DFT results

With OFR2, we obtain for C₈H₄I₂O₂ (space group C2/c) a calculated smallest direct gap of 3.291 eV. With N12, we obtain for LuAsO4 (space group I41/amd) a calculated Eg of 4.1 eV. Calculations on BaBi₂O₄ (space group Fd-3m) with MACE-MPA-0 (machine-learned potential) yield an isotropic shear modulus μ (Hill approximation) of 26.47 GPa, a Young's modulus (Voigt–Reuss–Hill average) of 72.14 GPa, a C11 of 111.0 GPa, a C12 of 75.80 GPa, a C44 of 34.82 GPa and a Poisson's ratio (Voigt–Reuss–Hill average) of 0.363. Experiment gives ZnSnO3 (R-3) a band gap of 3.7 eV (powder, optical absorption). Calculations on zinc metastannate (space group R-3c) with r2SCAN yield a calculated smallest direct gap of 1.998 eV. With MS-PBEl, we obtain for Cu₂Sn (space group P6₃/mmc) a calculated Eg of 0.0 eV. Experimentally, HgO (Imm2) at ambient pressure has a volume of 16.13 Å³/atom (diffraction). With MACE-MPA-0 (machine-learned potential), we obtain for rocksalt mercuric oxide (space group Fm-3m) (pressure: 12 GPa) an atomic volume of 14 A^3/atom. Calculations on As₄CaMg₅ (space group P-3m1) (biaxially strained by +2% in the (0001) plane) with HSE06 yield an out-of-plane strain normal to (0001) of -1.149 %. With PBEsol, we obtain for Se₄Sn₃Te₂Zn₃ (space group P3m1) (at the lattice parameters of Hg₃Zn₃Se₄Te₂) an average DOS within approximately ±0.4 eV of the Fermi level of 0.366 states/eV per atom. With r2SCAN, we obtain for Al5RhPt2 (space group P3m1) an average DOS within approximately ±0.2 eV of the Fermi level of 0.404 states/eV per atom. Calculations on Ge₂Ni₃Pd₃Si₂ (space group Cm) with HSE06 yield an average DOS within approximately ±0.2 eV of the Fermi level of 0.283 states/eV per atom. With PBEsol, we obtain for Sn2Ge3Se2Te3 (space group Imm2) (+3% uniaxial strain along [001]) an energy difference ΔE with respect to the unstrained lattice of 2.804 meV atom⁻¹ and an axial stress under uniaxial loading (tensile positive) of 1.097 GPa. Calculations on Rb3NaAu2P2 (space group Pm) with PBEsol+D3(BJ) yield a directional harmonic mean hole mass ⟨1/mh*⟩⁻¹ of 1.249 m_0. With r2SCAN, we obtain for Cu₂MgSSe₃Si (space group Cm) (biaxially strained by -1.6% in the (001) plane) a calculated Eg of 1.5 eV. With SOGGA, we obtain for Hf2Pt3 (space group Cmcm) (on the lattice of Ti2Pt3) an average DOS within approximately ±0.2 eV of the Fermi level of 0.454 states/eV per atom. Calculations on NaIn2I3 (space group Immm) with SevenNet-0 (machine-learned potential) (remark: without LO-TO splitting) yield a highest-frequency Γ mode without LO–TO splitting of 123 cm⁻¹. Calculations on Ga₃LaZn (space group I-4m2) with r2SCAN yield a calculated Eg of 0.0 eV. Calculations on Ge₄Hf₄MoTaZr₂ (space group I4mm) with PBEsol yield a formation energy of -0.4 eV/atom. Calculations on AlN₃ScY (space group Imm2) with PBEsol yield a calculated smallest direct gap of 1.027 eV. With PBEsol, we obtain for Al₂Co₂Sn (space group P-3m1) an atomic volume of 15 A^3/atom. With LDA, we obtain for Ca2MgAg4In3 (space group P-4m2) an average DOS within approximately ±0.2 eV of the Fermi level of 0.508 states/eV per atom. Calculations on CsNa₂OSe₃Ta (space group Cm) with HSE06 yield an O-site bond distance averaged over the first neighbor shell of 1.788 Å. Experimentally, BaAg2As2 (I4/mmm) at ambient pressure has a volume of 23.02 Å³/atom (295 K, diffraction). With LDA, we obtain for BaAg2As2 (space group I4/mmm) (at 1 GPa) an atomic volume of 22 A^3/atom. With r2SCAN, we obtain for As₆Ga₆InSb (space group R3m) (pressure: 6 GPa) an atomic volume of 23 A^3/atom. With PBEsol+DMFT, we obtain for Co₂PdSe₄ (space group P1) (Cm configuration) a max. long-lived d moment (PM state) of 0.292 μB, a largest equal-time local magnetic moment of any d shell of 1.433 μB and a quasiparticle mass enhancement 1/Z of 1.336. With PBEsol, we obtain for CGaZr₂ (space group P6₃/mmc) an average DOS within approximately ±0.2 eV of the Fermi level of 0.358 states/eV per atom. With PBEsol, we obtain for FeInLu₂ (space group P4/mmm) (at the lattice parameters of Sc₂FeIn) an average nearest-neighbor distance of 2.791 Å and a mean Lu-site bond distance (CN = 13) of 2.980 Å. With GW (G0W0@r2SCAN), we obtain for GeLi₈O₈Sn (space group Amm2) (shear strain of +1.5% between the [010] and [001] directions) a calculated smallest direct gap of 5.995 eV and a median of the optical transition energies of 12.70 eV. With PBEsol, we obtain for Ir2CoPdSi2 (space group P3m1) a net spin moment of 0.1 Bohr magnetons per atom. Calculations on BiKNb₂O₆ (space group I-42m) with LDA yield a formation energy of -2.5 eV/atom. Calculations on AlC₂PbTi₄ (space group P-6m2) with PET-OMat-S (machine-learned potential) (remark: without LO-TO splitting) yield a highest-frequency Γ mode without LO–TO splitting of 625 cm⁻¹. Calculations on CuMgRhZr (space group P-42m) with LDA (remark: doubtful: it includes the strain energy of another functional's geometry) yield a formation energy of -0.4 eV/atom. With r2SCAN, we obtain for BaMg₂Si₂Sr (space group P4mm) an atomic volume of 27 A^3/atom.